Sn2Te5 (C2/m) by HLE17 -> mean electron mass 0.26 m_e
AgCuGeS3 (Cm, monoclinic), ε_biax = -0.75% in the (001) plane by DFT-PBEsol -> longest distance from Ag to its first shell of neighbours 2.500 Å, strain normal to the (001) plane 0.891 %
CdZnRh8Mg6 (Cmmm, orthorhombic) by DFT-r2SCAN -> volume 14.8 Å³/atom
V10SrO15 (Cmce, orthorhombic), uniaxial strain ε = +1% along [010] by DFT-PBEsol -> lattice constant a 11.35 Å, lattice constant b 9.625 Å, lattice constant c 9.282 Å, density 5.484 g/cm³, mean distance to the nearest neighbour 1.955 Å, shortest distance from O to its first shell of neighbours 1.876 Å; vs experiment: V10SrO15 (Cmce): a = 11.574, b = 9.915, c = 9.324 Å (diffraction, on the paper's own axes)
MgYCu2 (Fm-3m) by DFT (LDA) -> volume 16.9 Å³/atom
Co7Fe (P4/mmm, tetragonal) by DFT-r2SCAN -> volume 10.9 Å³/atom
LuPo (Fm-3m) by PBEsol+SOC -> density of states within about 0.2 eV of the Fermi level 0.678 states/eV per atom
Pt5Mn3 (P4/mmm, tetragonal) by r2SCAN+rVV10 (remark: not the ground state) -> net moment 1.70 μB/atom
Sn2Zn3Se2Te3 (C2/m, monoclinic) by DFT-PBEsol -> energy of formation -0.26 eV/atom
SnSi3 (P-4m2) by DFT-PBEsol -> energy of formation 0.11 eV/atom
FeBiO3 (P4mm, tetragonal), uniaxial strain ε = +3% along [100] by r2SCAN+rVV10 -> net moment 0.00 μB/atom; vs experiment: FeBiO3 (perovskite): saturation moment per atom = 0.01 μB (in a saturating field, 5 K, weak ferromagnetism of canted antiferromagnet, epitaxial film, SQUID magnetometry)
B19 WIr (Pmma) by DFT-r2SCAN -> density of states within about 0.2 eV of the Fermi level 0.594 states/eV per atom, mean Fermi velocity 5.677 10⁵ m/s
C4F6 (R-3m, rhombohedral), ε_biax = +3% in the (0001) plane by HISS -> computed smallest direct gap 8.552 eV
K6AsBi (P-6m2, hexagonal) by SevenNet-l3i5 (machine-learned potential) -> shear modulus (Hill average) 4.44 GPa, Young's modulus (Hill average) 11.80 GPa, elastic constant C11 19.59 GPa, elastic constant C12 14.51 GPa, elastic constant C13 2.83 GPa, elastic constant C33 24.29 GPa
PbSnO3 (R-3c) by DFT-HSE06 -> onset of strong absorption (10 per μm) 4.533 eV, reflectance at 589 nm 15.51 %, refractive index at 589 nm 2.299, extinction coefficient at 589 nm 0.000, refractive index at 193 nm 2.944, extinction coefficient at 193 nm 1.430
Ti3O (R32, rhombohedral), P = 2 GPa by DFT-r2SCAN -> density of states within about 0.4 eV of the Fermi level 0.668 states/eV per atom
PbMg2SeTe2 (Cm), on the lattice of PbCd2SeTe2 by OFR2 -> mean electron mass 0.68 m_e
GdY2Ag3In3 (Amm2), -0.5% biaxial strain in the (001) plane by PET-OMat-S (machine-learned potential) -> energy relative to the unstrained cell 0.362 meV/atom, mean in-plane stress, positive in tension -0.507 GPa
NiSeO4 (Cmcm, orthorhombic) by PBEsol+SOC (remark: not the ground state) -> largest spin moment on one atom 1.589 μB, largest orbital moment on one atom, in size 0.167 μB
GaIn2Sc4N7 (I4mm, tetragonal), [001] axis strained by +2.4%, remaining dimensions unchanged by PET-OMAD-S (machine-learned potential) -> energy relative to the unstrained cell 5.660 meV/atom, uniaxial stress, positive in tension 6.307 GPa
EuPd5 (P6/mmm) by PET-OMat-S (machine-learned potential) -> energy of formation -0.43 eV/atom
NiCrHf2 (P4/mmm, tetragonal), in the unit cell of Hf2CrPt by DFT-r2SCAN -> elastic constant C12 65.30 GPa, elastic constant C13 90.31 GPa, elastic constant C33 127.8 GPa, elastic constant C44 52.30 GPa, largest spin moment on one atom 2.123 μB, Poisson's ratio (Hill average) 0.328
Mg2SeS (P-4m2, tetragonal) by DD-r2SCANH -> computed smallest direct gap 4.734 eV
NiCo2Fe (I-4m2, tetragonal), ε_biax = +1.6% in the (001) plane by DFT-PBEsol -> density of states within about 0.2 eV of the Fermi level 0.819 states/eV per atom, mean Fermi velocity 3.272 10⁵ m/s, spin polarisation near the Fermi level -55.98 %, largest spin moment on one atom 2.570 μB, magnetocrystalline anisotropy (positive for an easy axis) 0.014 meV/atom, magnetocrystalline anisotropy per volume (positive for an easy axis) 0.211 MJ/m³